Computed values

[GW (G0W0 from PBE)] antifluorite Li2Se (Fm-3m): calculated band gap = 4.50 eV
[PBE] CdZnSeTe (R3m): volume = 29.4 Å³ per atom
[r2SCAN] ZnMgO2 (P3m1), [0001] axis strained uniaxially by -3%: calculated smallest direct gap = 2.294 eV [experiment: ZnMgO2 (alloy, P63mc): band gap 4.5 eV (film)]
[RPBE] molybdenum(IV) oxide, sheet, under an in-plane biaxial strain of +1%: ionization potential = 6.50 eV
[SevenNet-l3i5 (machine-learned potential)] NbSb2O6 (Pbca): volume = 14.4 Å³ per atom
[PBE] TiBa3O5 (I4/mcm): volume = 18.2 Å³ per atom
[PBEsol] tantalum(V) oxide (Cmmm), (001) in-plane biaxial strain of -3.6%: lattice constant a = 3.707 Å, lattice constant b = 12.55 Å, lattice constant c = 3.881 Å, density = 8.129 g/cm³, mean distance to the nearest neighbour = 1.890 Å, shortest distance from Ta to its first shell of neighbours = 1.839 Å [experiment: unstrained Ta2O5 (phase not stated): density 8.2 g/cm³ (printed as specific gravity)]
[mBJ] Pb5SSe4 (Immm), [001] axis strained uniaxially by +2.4%: mean electron effective mass = 0.20 electron masses
[PBE] safflorite (cobalt diarsenide) (Pnnm): density of states within about 0.2 eV of the Fermi level = 0.348 states/eV per atom
[PBE] wurtzite gallium(III) antimonide (P6_3mc) (remark: doubtful): elastic constant C44 = 22.63 GPa, Poisson's ratio (Hill average) = 0.236, Vickers hardness (empirical estimate) = 3.902 GPa, longitudinal speed of sound in a polycrystal = 3.747 km/s, transverse speed of sound in a polycrystal = 2.203 km/s, elastic Debye temperature = 234.3 K [experiment: GaSb (F-43m): longitudinal speed of sound 4.3 km/s, transverse speed of sound 2.52 km/s, Debye temperature 265 K; GaSb (zincblende, F-43m): Poisson's ratio 0.31, Knoop hardness 448 kgf/mm² (300 K)]
[PBE] MgNbO3 (Pm-3m): formation energy = -2.13 eV per atom
[WC] AgAuCd2Bi2 (R3m), +1% biaxial strain in the (0001) plane, other dimensions held: density of states within about 0.2 eV of the Fermi level = 0.370 states/eV per atom